* beta-gallium oxide [C2/m], +1% equibiaxial strain in (001): r2SCAN+D3(BJ)-ATM mean electronic relative permittivity 3.794, long-wavelength refractive index (mean over directions) 1.948; vs expt.: unstrained Ga2O3 (C2/m): refractive index 1.93; unstrained Ga2O3 (β, C2/m): electronic permittivity 3.57
* AuPN2 [I-42d]: DFT-PBEsol (remark: doubtful) mean electronic relative permittivity 8.064, long-wavelength refractive index (mean over directions) 2.840
* ordered Mg0.4Cd0.6S0.4Te0.6 [Imm2]: DFT-r2SCAN mean electronic relative permittivity 5.793, long-wavelength refractive index (mean over directions) 2.407
* scheelite-type barium tungstate: DFT-PBEsol mean electronic relative permittivity 3.548, long-wavelength refractive index (mean over directions) 1.883, birefringence (extraordinary less ordinary index) 0.003; vs expt.: refractive index 1.84